Calculated properties

tetragonal Mo4Cr3(100) (I4/mmm, #139) (6.0 Å film) was studied in HSE06, where its calculated band gap equals 0.0 eV.
An isolated sheet of monoclinic Zr2TiS6 (C2/m, #12) (1 layer) was studied in rVV10, where its calculated band gap equals 0.7 eV.
Within HSE06, rhombohedral MgScS2(10-10) (R-3m, #166) (10.4 Å film) is found to have a calculated band gap of 0.0 eV.
Within PBEsol, the (100) surface of Bi2Se2Te (Immm) (8.5 Å film) is found to have a calculated band gap of 1.0 eV. When bulk Bi2Se2Te (alloy, R-3m) is measured, the band gap is 0.25 eV (ARPES at 10-80 K).
monoclinic Ga6PAs5 (Cm, #8) was studied in HSE06, where its calculated band gap equals 1.6 eV.
Within LDA, monoclinic Ag2Cu3In(010) (Cm, #8) (7.6 Å film) is found to have a calculated band gap of 0.0 eV.
Within PBEsol, rhombohedral NiGeO3(0001) (R-3, #148) (4.5 Å film) is found to have a calculated band gap of 0.7 eV.
The (100) surface of Ba2HgSb2 (Cmc21) (4.9 Å film) was studied in r2SCAN, where its calculated band gap equals 1.4 eV.
Within HISS, the (100) surface of TlAsSe3 (P21) (19.1 Å film) is found to have a calculated band gap of 1.6 eV.
Within r2SCAN+D3(BJ)-ATM, orthorhombic NaO(110) (Cmce, #64) (10.7 Å film) is found to have a calculated band gap of 2.6 eV.
Within HSE06, an isolated sheet of monoclinic Pb5S2I6 (C2/m, #12) (3 layers) is found to have a calculated band gap of 2.5 eV. Experiment gives bulk Pb5S2I6 (C2/m) an optical gap of 2.0 eV (single crystal, 298 K, approximate value, reflectance).
monoclinic Ba2N2F(010) (C2/c, #15) (6.2 Å film) was studied in PBEsol, where its calculated band gap equals 0.0 eV.
rhombohedral Hf3S3Se2Te (R3, #146) was studied in r2SCAN+rVV10, where its calculated band gap equals 0.7 eV.
alpha-TeO2(100) (9.7 Å film) was studied in HSE03, where its calculated band gap equals 3.8 eV. As measured, bulk TeO2 (P41212) has an optical gap of 3.5 eV.
Within HSE06, cubic V4AlSe8(001) (F-43m, #216) (10.1 Å film) is found to have a calculated band gap of 1.4 eV.
Within HSE06, tetragonal Rb2SnBr5Cl (I4mm, #107) is found to have a calculated band gap of 2.7 eV.
Within SCAN+rVV10, tetragonal HfTiAs (I4/mmm, #139) is found to have a calculated band gap of 0.0 eV.
trigonal PdNi2InSb (P3m1, #156) was studied in HSE06, where its calculated band gap equals 0.0 eV.
monoclinic NaLa2TlSe2S2 (P2/m, #10) was studied in PBEsol, where its calculated band gap equals 1.3 eV.
The (10-10) surface of MgZn2O3 (P-3m1) (7.8 Å film) was studied in HSE06, where its calculated band gap equals 2.5 eV. Experiment gives MgZn2O3 (alloy, P63mc) a band gap of 3.99 eV (film, optical transmission).
The (11-20) surface of Ca2Zn2SiGe (P-6m2) (4.2 Å film) was studied in HSEsol, where its calculated band gap equals 0.4 eV.
Within PBEsol+DMFT, tetragonal TaNb2Al(110) (P4/mmm, #123) (11.9 Å film) is found to have a calculated band gap of 0.0 eV.
trigonal MgAs2O6(11-20) (P-31m, #162) (9.6 Å film) was studied in r2SCAN+D3(BJ), where its calculated band gap equals 2.9 eV.
tetragonal Ni4Cu3(100) (I4/mmm, #139) (3.7 Å film) was studied in HSE12s, where its calculated band gap equals 0.0 eV.
Within MVS, orthorhombic ordered W0.75Mo0.25C(100) (Imm2, #44) (4.3 Å film) is found to have a calculated band gap of 0.0 eV.
Within HSE06, the (110) surface of TiAuAl (I4mm) (10.4 Å film) is found to have a calculated band gap of 0.0 eV.
tetragonal MnFeAl2(100) (I-4m2, #119) (3.6 Å film) was studied in HISS, where its calculated band gap equals 0.0 eV.
trigonal SrZn2P2(11-20) (P-3m1, #164) (4.0 Å film) was studied in HSE06, where its calculated band gap equals 2.2 eV. Experimentally, bulk SrZn2P2 (P-3m1) has a band gap of 1.7 eV (powder, diffuse reflectance).
trigonal CsGeBiBr6(11-20) (P312, #149) (7.3 Å film) was studied in HSE06, where its calculated band gap equals 3.6 eV.
Sc3Rh2PdGa3 (P-62m) was studied in optB88-vdW, where its calculated band gap equals 0.0 eV.
tetragonal CaPdPtGe2(100) (I-4m2, #119) (6.4 Å film) was studied in HSE06, where its calculated band gap equals 0.0 eV.
The (110) surface of Y4ScAg5 (P4/mmm) (5.0 Å film) was studied in r2SCAN, where its calculated band gap equals 0.0 eV.